Computed values

ordered Ga<sub>0.25</sub>Al<sub>0.75</sub>N in P3m1, no. 156, +1.6% axial strain in the [0001] direction / WC / E<sub>strained</sub> − E<sub>unstrained</sub> 2.874 meV per atom / σ (uniaxial, tension positive) 5.353 GPa
Ge<sub>2</sub>Ni<sub>3</sub>SiTi<sub>3</sub> in P-62m, no. 189 / GGA-PBEsol / density of states at the Fermi energy 0.658 states/eV per atom
Li2TaNbO6 in R-3, -3% biaxial strain in the (0001) plane / HSE06@PBE / calculated minimum vertical band gap 5.014 eV
ordered Cd<sub>0.5</sub>Hg<sub>0.5</sub>Te in P3m1, no. 156 / r²SCAN / cell volume per atom 35.5 A^3/atom
wolframite nickel tungsten oxide, ferromagnetic / PBE+U / net magnetization 0.33 μB/atom
NiAs-type palladium monoantimonide / DFT-LDA / cell volume per atom 19.6 A^3/atom; vs measured: volume = 20.10 Å³/atom (diffraction)
ordered MgSi<sub>0.5</sub>Ge<sub>0.5</sub>O<sub>3</sub> in R3, no. 146 / GGA-PBE / E<sub>f</sub> -2.30 eV/atom
fluorite-type SiO2 in Fm-3m / PET-MAD-S 1.6+D3(BJ) (machine-learned potential) / cell volume per atom 7.7 A^3/atom; vs measured: SiO2 (P3221): volume = 12.56 Å³/atom (diffraction)
MgS<sub>6</sub>Zn<sub>5</sub> in Cm, no. 8 / r²SCAN / calculated energy band gap 2.89 eV
GeVN2F2 in Pm / PET-OMat-S (machine-learned potential) / lowest zone-centre optic mode frequency (negative when imaginary) -59.90 cm⁻¹
C<sub>2</sub>HfSi in P3m1, no. 156, +2% axial strain in the [0001] direction / GGA-PBE / directionally averaged hole effective mass (harmonic mean) 0.581 m_0
ordered Sn<sub>0.4</sub>Ge<sub>0.3</sub>Si<sub>0.3</sub> in Imm2, no. 44, -1.5% axial strain in the [001] direction / PET-OMAD-S (machine-learned potential) / cell volume per atom 26.2 A^3/atom
metallic silver, +3% axial strain in the [110] direction / GGA-PBE / DOS within ~0.2 eV of E<sub>F</sub> 0.265 states/eV per atom / ⟨v<sub>F</sub>⟩ 14.18 10⁵ m/s
AlAs<sub>4</sub>Ga<sub>6</sub>N<sub>3</sub> in R3m, no. 160, (0001) biaxial strain, ε = +1% / GGA-PBEsol / out-of-plane strain normal to (0001) -0.512 %
MgZn4O5 in P3m1, +3% uniaxial strain along [1-100] / rigid-ion Morse (force field) / cell volume per atom 11.8 A^3/atom
CuMo<sub>2</sub>Rh<sub>2</sub> in I4mm, no. 107 / GGA-PBE / cell volume per atom 14.3 A^3/atom
cadmium(II) telluride, -1.2% axial strain in the [110] direction / PET-OMat-S+D3(BJ) (machine-learned potential) / E<sub>strained</sub> − E<sub>unstrained</sub> 0.421 meV per atom / σ (uniaxial, tension positive) -0.348 GPa
Ba<sub>2</sub>S<sub>6</sub>TiV in P-3m1, no. 164 / GGA-PBE / a-axis lattice constant 6.787 angstrom / unit-cell edge length c 5.661 angstrom / density 4.161 g/cc / average nearest-neighbour interatomic distance 2.589 angstrom / minimum first-shell coordination distance d<sub>min</sub> of Ba 3.392 angstrom / maximum first-shell bond length around barium 3.509 angstrom
Al<sub>5</sub>As<sub>7</sub>Ga<sub>2</sub> in C2, no. 5, (100) biaxial strain, ε = -3% / GGA-PBEsol / cell volume per atom 22.2 A^3/atom
CdO<sub>6</sub>Sn<sub>5</sub> in Cm, no. 8 / DFT-LDA / lowest zone-centre optic mode frequency (negative when imaginary) 58.14 cm⁻¹
C14 Laves phase Fe<sub>2</sub>Ti in P6<sub>3</sub>/mmc, no. 194, (0001) biaxial strain, ε = -2.4% / GGA-PBEsol / DOS within ~0.4 eV of E<sub>F</sub> 1.202 states/eV per atom / spin polarization P close to the Fermi level -2.29 % / highest spin magnetic moment among all atomic sites 0.599 μB; vs measured: Fe2Ti (P63/mmc): ordered moment = 1.4 μB (for Fe, the largest, on the 6h site, at 4 K)
B2 NiAl in Pm-3m, +2.4% uniaxial strain along [001] / GGA-PBEsol / DOS within ~0.2 eV of E<sub>F</sub> 0.413 states/eV per atom / ⟨v<sub>F</sub>⟩ 7.016 10⁵ m/s / E<sub>strained</sub> − E<sub>unstrained</sub> 2.828 meV per atom / σ (uniaxial, tension positive) 2.860 GPa
FeMn<sub>2</sub>Pt in F-43m, no. 216 / GGA-PBEsol / density 11.87 g/cc / average nearest-neighbour interatomic distance 2.540 angstrom / a-axis lattice constant 5.867 angstrom / mean Mn-site bond distance (CN = 8) 2.540 angstrom
Al<sub>4</sub>In<sub>2</sub>N<sub>5</sub>Sb in P3m1, no. 156, (0001) biaxial strain, ε = -2% / rev-vdW-DF2 / DOS within ~0.4 eV of E<sub>F</sub> 0.110 states/eV per atom / E<sub>strained</sub> − E<sub>unstrained</sub> 11.89 meV per atom / average in-plane normal stress (+ tensile, − compressive) -6.690 GPa
BrCdInS<sub>2</sub> in C2/m, no. 12 / GGA-PBE (remark: without LO-TO splitting) / top zone-centre optical mode 271 cm⁻¹
Co<sub>3</sub>NiSi<sub>4</sub> in R3, no. 146 / optB88-vdW (remark: doubtful: it includes the strain energy of another functional's geometry) / E<sub>f</sub> -0.45 eV/atom
L12 Pt<sub>3</sub>Zn / GGA-PBE / DOS within ~0.2 eV of E<sub>F</sub> 0.986 states/eV per atom
Hf2SnSe6 in Immm / SevenNet-0 (machine-learned potential) (remark: doubtful: it relaxed to a cell whose proportions differ from the given one's by over 8%; without LO-TO splitting) / top zone-centre optical mode 184 cm⁻¹
Al<sub>5</sub>GaP<sub>6</sub> in Cm, no. 8 / GGA-PBE / cell volume per atom 20.9 A^3/atom
Ge<sub>11</sub>Pb<sub>5</sub> in P3m1, no. 156, (0001) biaxial strain, ε = +3% / GGA-PBEsol / DOS within ~0.4 eV of E<sub>F</sub> 0.211 states/eV per atom / E<sub>strained</sub> − E<sub>unstrained</sub> 13.85 meV per atom / average in-plane normal stress (+ tensile, − compressive) 2.584 GPa
N<sub>4</sub>NbTiZr<sub>2</sub> in Cmmm, no. 65 / GGA-PBE / cell volume per atom 11.3 A^3/atom
dipotassium hexachlorotungstate in Fm-3m, no. 225 / DFT-LDA / DOS within ~0.2 eV of E<sub>F</sub> 1.086 states/eV per atom